Calculations on In2Tl in P6/mmm (on the lattice of TlBi2) with PBE+SOC (remark: doubtful) yield a density of states within about 0.2 eV of the Fermi energy of 0.530 states/eV per atom and a ⟨vF⟩ of 8.796 10⁵ m/s. Calculations on an ultrathin sheet of GeSe with PET-MAD-S 1.6 (machine-learned potential) yield a frequency of the lowest Γ-point optical mode (negative values denote imaginary frequencies) of 191.4 cm-1. Calculations on BeMgTe4 in P21/c with HSE06@PBE yield a calculated smallest valence-to-conduction band gap at the same k-point of 1.113 eV. With DFT (PBEsol), we obtain for CdCo3N in Pm-3m (spins ferromagnetic) a cell parameter a of 3.787 Å, a theoretical density of 9.269 g/cc and a ⟨dNN⟩ of 2.051 Å. Experiment gives CdCo3N (Pm-3m) a = 3.842 Å (diffraction). With r2SCAN meta-GGA, we obtain for Mo5W in C2/m (+3% biaxial strain in the (100) plane) a calculated E_gap of 0.00 eV. Calculations on InGaO3 in R3c (+0.8% uniaxial strain along [11-20]) with DFT (PBEsol) yield a cell parameter a of 5.259 Å, a lattice parameter c of 13.77 Å, a theoretical density of 6.984 g/cc, a ⟨dNN⟩ of 1.979 Å, a shortest Ga–neighbor distance in the first coordination shell of 1.943 Å and a longest Ga–neighbour distance in the first coordination sphere of 2.113 Å. With WC, we obtain for cubic O3SrTi in Pm-3m (+2.25% uniaxial strain along [111], other dimensions held) a calculated E_gap of 1.71 eV. Experiment gives unstrained O3SrTi (perovskite, Pm-3m) a band gap of 3.3 eV. Calculations on CdCoO2 in R-3m (on the lattice of CoNiO2) with PBE+U yield a density of states within about 0.2 eV of the Fermi energy of 0.992 states/eV per atom, a ⟨vF⟩ of 0.653 10⁵ m/s, a spin polarization around the Fermi energy of -99.87 % and a max. atomic spin moment ms of 2.739 μ_B. With r2SCAN meta-GGA, we obtain for PtSi in Pm-3m a density of states within about 0.2 eV of the Fermi energy of 0.294 states/eV per atom and an energy per atom referenced to the Pnma structure of 558.5 meV per atom. With LAK, we obtain for MgPPd5 in P4/mmm a calculated E_gap of 0.00 eV. Calculations on zinc-blende MnN in F-43m (+2% biaxial strain in the (110) plane) with r2SCAN meta-GGA (remark: doubtful: the gap is so narrow that the bands may be crossed or inverted) yield a calculated smallest valence-to-conduction band gap at the same k-point of 0.366 eV. Calculations on CLi in Immm (-1% biaxial strain in the (001) plane) with GLLB-SC (remark: doubtful) yield an effective mass of electrons of 0.75 m₀. Calculations on Ni2GeSi in Pmm2 (-1% uniaxial strain along [100]) with PBE+D2 yield a calculated E_gap of 0.00 eV. With TPSS, we obtain for TiMoN in P3m1 a density of states within about 0.2 eV of the Fermi energy of 0.422 states/eV per atom and a ⟨vF⟩ of 4.856 10⁵ m/s. With MACE-MPA-0 (machine-learned potential), we obtain for B2NP in Cm (remark: without LO-TO splitting) a top zone-centre optical mode of 784 cm-1. Calculations on ordered Hf0.5Ti0.5N in C2/m (+4.5% biaxial strain in the (100) plane) with DFT (PBEsol) yield a cell parameter a of 9.917 Å, a lattice constant b of 3.228 Å, a lattice parameter c of 5.606 Å, a theoretical density of 9.576 g/cc, a ⟨dNN⟩ of 2.166 Å and a shortest Ti–neighbor distance in the first coordination shell of 2.147 Å. Calculations on hexagonal antiperovskite Ba3LiN with r2SCAN meta-GGA yield a V/N of 40.7 Å³ per atom. Calculations on LiRbSe in F-43m with SevenNet-l3i5 (machine-learned potential) (remark: doubtful: the cell is unstable against strain in DFT) yield an elastic stiffness coefficient c11 of 36.55 GPa, an elastic stiffness coefficient c12 of 15.02 GPa and an elastic stiffness coefficient c44 of -46.79 GPa. With DFT (PBE), we obtain for Ruddlesden–Popper Li2Nb2O7Sr in I4/mmm (+1% biaxial strain in the (001) plane) a hole effective mass (harmonic mean over directions) of 1.818 m₀, a strain energy per atom of 2.323 meV per atom and an average in-plane stress (tensile positive) of 3.035 GPa. Calculations on Zr8N5 in P-4m2 with DFT-LDA (remark: doubtful: it includes the strain energy of another functional's geometry) yield a formation energy from the elements of -1.71 eV per atom. Calculations on C7Ge5 in Cm with DFT (PBEsol) yield a V/N of 11.1 Å³ per atom. With DFT (PBEsol), we obtain for ordered Si0.75Ge0.25O2 in R-3 an arithmetic mean of the Voigt and Reuss shear moduli of 199.9 GPa, an aggregate Young's modulus Y (VRH) of 493.3 GPa, an elastic stiffness coefficient c11 of 540.3 GPa, an elastic stiffness coefficient c12 of 159.3 GPa and an elastic stiffness coefficient c13 of 208.2 GPa. With PET-OMat-S+D3(BJ) (machine-learned potential), we obtain for Cs2F6Ti in P-3m1 (-0.75% biaxial strain in the (0001) plane) a strain energy per atom of 0.385 meV per atom and an average in-plane stress (tensile positive) of -0.448 GPa. Calculations on GeO6Si2 in C222 (+3% uniaxial strain along [001], other dimensions held) with GLLB-SC yield a calculated smallest valence-to-conduction band gap at the same k-point of 7.966 eV. Calculations on LaP12Ru4 in Im-3 with DFT (PBEsol) yield a cell parameter a of 8.037 Å, a theoretical density of 5.853 g/cc and a ⟨dNN⟩ of 2.350 Å. Experimentally, LaP12Ru4 (Im-3) has a = 8.056 Å (filled skutterudite). With DFT (PBEsol), we obtain for Sn2V in Fddd (+1.6% uniaxial strain along [010], other dimensions held) a density of states within about 0.4 eV of the Fermi energy of 0.706 states/eV per atom, a strain energy per atom of 2.751 meV per atom and a tension-positive uniaxial stress of 2.822 GPa. Calculations on C3N3Nb2Zr4 in P-3m1 (P-3m1 order with 17% unlike pairs) with WC yield a density of states within about 0.4 eV of the Fermi energy of 0.281 states/eV per atom. With DFT (PBEsol), we obtain for BaO9Pb2Zr3 in Amm2 a theoretical density of 7.370 g/cc, a ⟨dNN⟩ of 2.141 Å, a cell parameter a of 12.45 Å, a lattice constant b of 5.881 Å, a lattice parameter c of 5.968 Å and a ⟨d⟩ from the Ba site to its 5 NNs of 2.863 Å. Calculations on M'-LuTaO4 in P2/c with DFT (PBE) yield a hole effective mass (harmonic mean over directions) of 1.967 m₀. Calculations on Ni8GeSi7 in Pm with DFT (PBEsol) yield a V/N of 12.0 Å³ per atom. With r2SCAN meta-GGA, we obtain for Mg3S3SeZn in Pm a formation energy from the elements of -1.45 eV per atom. With HSE06@PBE, we obtain for Mo2S7SeW2 in Pm (-2.4% biaxial strain in the (001) plane) a calculated E_gap of 1.50 eV.